Simulation summary

Formula, Space group, System, expt., Theory, Remark, Result
CaCuOTe, Pmmm, -, -, LAK, -, density of states within about 0.2 eV of the Fermi level 0.341 states/eV per atom; mean Fermi velocity 4.741 10⁵ m/s
ordered Hg0.75Zn0.25Te, P-4m2, -1.2% biaxial strain in the (001) plane, -, PET-OMAD-S (machine-learned potential), -, "energy relative to the unstrained cell 1.209 meV/atom; mean in-plane stress, positive in tension -0.477 GPa"
ordered Sn0.625Si0.375, P-43m, -, -, GFN1-xTB (tight binding), -, lowest optical phonon at the zone centre (negative if imaginary) -25.32 cm⁻¹
W2Se3Te, P-6m2, P3m1 order with 15% unlike pairs, -, PET-OMat-S+D3(BJ) (machine-learned potential), -, bulk modulus 55 GPa
As3Ga2In5P4, R3m, +2% biaxial strain in the (11-20) plane, -, DFT (PBE), -, volume 26.9 Å³/atom
Ge4SSeTe2, -, "2D sheet, +0.8% biaxial strain in its plane", -, rev-vdW-DF2, -, ionization energy 4.72 eV
BiC2Nb, P6_3mc, -, -, PBE+D3(BJ), doubtful, hole mass (harmonic mean over directions) 0.356 m_e
AlInO3, R3c, -, -, DFT-LDA, -, energy of formation -2.56 eV/atom
AgZn, P4/mmm, -, -, r2SCAN meta-GGA, -, lowest optical phonon at the zone centre (negative if imaginary) 152.2 cm⁻¹
hexagonal BN, -, at 4.5 GPa, "BN (hexagonal, P63/mmc) at ambient pressure: band gap = 5.8 eV (direct)", PBE0, -, theoretical band gap 5.01 eV
InPdSn, P3m1, -, -, PET-OMat-S (machine-learned potential), -, volume 22.2 Å³/atom
SnGe, P63mc, -, -, GFN1-xTB (tight binding), -, bulk modulus 65 GPa
Nb, -, at 5 GPa, Nb (Im-3m) at ambient pressure: volume = 18.07 Å³/atom (diffraction), DFT (PBE), -, volume 17.6 Å³/atom
C4Nb2TaTi, P2/m, +2.4% uniaxial strain along [010], -, r2SCAN meta-GGA, -, lattice constant a 5.410 Å; lattice constant b 3.215 Å; lattice constant c 5.421 Å; density 8.653 g/cm³; mean distance to the nearest neighbour 2.205 Å; shortest distance from Ti to its first shell of neighbours 2.190 Å
PdRh2O4, Fd-3m, on the lattice of CuRh2O4, -, DFT (PBEsol), doubtful, density of states within about 0.4 eV of the Fermi level 0.819 states/eV per atom
MgSnO2, Imma, -3.6% uniaxial strain along [010], -, LAK, doubtful, hole mass (harmonic mean over directions) 0.862 m_e
Li7O6V, R3, -, -, PET-OMat-S (machine-learned potential), -, volume 8.8 Å³/atom
C15 HfV2, Fd-3m, -1% biaxial strain in the (001) plane, unstrained HfV2 (Fd-3m): volume = 16.54 Å³/atom (diffraction), DFT (PBEsol), -, volume 15.7 Å³/atom
demicheleite-(Br) (BiBrS), -, -1.5% biaxial strain in the (100) plane, unstrained BiBrS (Pnma): volume = 26.00 Å³/atom (diffraction), PBE+D3(BJ), -, volume 26.3 Å³/atom
NbO8TaTi2, C2/m, -, -, MS2, -, net moment 0.14 μB/atom
CuSeO4, Cmcm, -, -, CHGNet 0.3.0 (machine-learned potential), -, volume 12.5 Å³/atom
MnO3Zr, R3c, -, -, r2SCAN meta-GGA, -, theoretical band gap 2.90 eV
AlAsGaP, Pm, -, -, DFT (PBEsol), -, lattice constant a 5.553 Å; lattice constant b 3.933 Å; lattice constant c 7.868 Å; density 3.916 g/cm³; mean distance to the nearest neighbour 2.383 Å; β of the conventional cell 90.00 °
6H-SeZn, -, +1.5% uniaxial strain along [1-100], unstrained SeZn (F-43m): volume = 22.76 Å³/atom (diffraction), Stillinger-Weber (force field), -, volume 22.9 Å³/atom